Simulation summary

Ca7MoO32RaW7 (space group P1) / r2SCANh / mean atomic volume 13.5 A^3/atom
Cr2La3O12Ru2Sr (space group Pmc2_1) / DFT (r2SCAN) / mean atomic volume 12.1 A^3/atom
MnPd (space group P4/mmm), treated as non-magnetic / DFT (r2SCAN) / mean atomic volume 13.2 A^3/atom; vs expt.: MnPd (Pm-3m): volume 15.63 Å³/atom (diffraction)
AsGe10Mg16N31Si6 (space group P1) / DFT (r2SCAN) / mean atomic volume 11.6 A^3/atom
ordered ZnIn0.5Ga0.5SbTe (space group P1) / r2SCAN+rVV10 / mean atomic volume 29.9 A^3/atom
Au4BaK2 (space group Pmma) / DFT (r2SCAN) / mean atomic volume 30.5 A^3/atom
ilmenite-type O3TiZn / r2SCAN+U+rVV10 / mean atomic volume 10.2 A^3/atom
Hf2Si2TeSe (space group P4mm) / r2SCAN+rVV10 / mean atomic volume 20.2 A^3/atom
VW3C2 (space group Pc) / DFT (r2SCAN) / mean atomic volume 12.0 A^3/atom
LiMgO6TaTi (space group R3) / DFT (r2SCAN) / mean atomic volume 10.4 A^3/atom
KMgP (space group P4/nmm) / DFT (r2SCAN) / mean atomic volume 24.9 A^3/atom
Se2SiTi2 (space group P-3m1) / DFT (r2SCAN) / mean atomic volume 20.6 A^3/atom